Ca2Zn4AlSn3 (C222) by HSEsol => volume 22 Å³ per atom
orthorhombic In2Cu3 (Cmce, No. 64) by r²SCAN => volume 16 Å³ per atom
cubic Ar (Fm-3m, No. 225), at 4.5 GPa by rVV10 => volume 25 Å³ per atom
Sr2ScAuO6 (Fm-3m) by r²SCAN => volume 13 Å³ per atom
cubic SnAuAg (F-43m, No. 216) by SCAN => volume 22 Å³ per atom
β-KrF2 (P42/mnm, No. 136), at 3 GPa by rev-vdW-DF2 => volume 18 Å³ per atom
monoclinic WSr3O6 (C2/m, No. 12) by PET-MAD-S 1.6 (machine-learned potential) => volume 15 Å³ per atom
orthorhombic Pd5Ge (Cmme, No. 67) by GGA-PBEsol => volume 14 Å³ per atom
monoclinic RuHfSr2O6 (C2/m, No. 12), at 10 GPa by GGA-PBEsol => volume 12 Å³ per atom
tetragonal Ca7As3O2 (I4/mmm, No. 139) by GGA-PBEsol => volume 21 Å³ per atom
monoclinic C12H14N4O2 (P21/c, No. 14), at 4.5 GPa by HSE06+D3 => volume 7 Å³ per atom; vs experiment: C12H14N4O2 (P21/c) at ambient pressure: volume 9.33 Å³/atom (288 K, diffraction)
tetragonal In3Ti2 (P4/m, No. 83) by r²SCAN => volume 20 Å³ per atom
Ca3LuNP2 (Immm) by r²SCAN => volume 22 Å³ per atom
cubic CS2 (Pa-3, No. 205), +0.8% biaxial strain in the (001) plane by rev-vdW-DF2 => volume 26 Å³ per atom
rhombohedral Fe8VHf3 (R3m, No. 160) by PET-OMat-S (machine-learned potential) => volume 14 Å³ per atom
orthorhombic ordered SrS0.2Se0.8 (Immm, No. 71) by SevenNet-0 (machine-learned potential) => volume 31 Å³ per atom
monoclinic Rb2GeCl4 (C2/m, No. 12) by BEEF-vdW => volume 32 Å³ per atom
trigonal Ga2CrS4 (P-3m1, No. 164) by rVV10 => volume 21 Å³ per atom
moschelite (HgI) (I4/mmm, No. 139), at 0.5 GPa by rev-vdW-DF2 => volume 35 Å³ per atom; vs experiment: HgI (I4/mmm) at ambient pressure: volume 35.39 Å³/atom (diffraction)
Au3TaTe4 (P-42m), -1% biaxial strain in the (001) plane by GGA-PBEsol => volume 27 Å³ per atom
monoclinic Sn8PdAgNi4 (C2/m, No. 12), -2% biaxial strain in the (001) plane by HSE => volume 19 Å³ per atom
Sc4AsS3 (I4/mmm) by MACE-MPA-0 (machine-learned potential) => volume 18 Å³ per atom
rhombohedral Mo5Al2 (R-3m, No. 166) by r²SCAN => volume 15 Å³ per atom
rhombohedral Ga4BP5 (R3m, No. 160) by HSE => volume 19 Å³ per atom
trigonal CrLiS2 (P-3m1, No. 164) by PET-OMat-S (machine-learned potential) (remark: not the ground state) => volume 16 Å³ per atom; vs experiment: volume 15.57 Å³/atom (diffraction)
tetragonal CoB (I41/amd, No. 141), -0.5% biaxial strain in the (001) plane by GGA-PBEsol => volume 8 Å³ per atom; vs experiment: unstrained CoB (Pnma): volume 7.86 Å³/atom (diffraction)
Sc4Bi2PSe (P4/mmm) by GGA-PBEsol => volume 23 Å³ per atom
alpha-cristobalite SiO2 (P41212) by Tersoff (force field) => volume 15 Å³ per atom; vs experiment: volume 14.27 Å³/atom (296 K, diffraction)
orthorhombic VNbTi2Si4 (Pmmm, No. 47), -3% biaxial strain in the (010) plane by OFR2 => volume 14 Å³ per atom
PtO2 (Pa-3), +2.4% biaxial strain in the (111) plane by GGA-PBEsol => volume 10 Å³ per atom
tetragonal FeSbO4 (I41md, No. 109) by GGA-PBEsol => volume 11 Å³ per atom
α-WC by PET-MAD-S 1.6 (machine-learned potential) => volume 11 Å³ per atom; vs experiment: volume 10.32 Å³/atom (diffraction)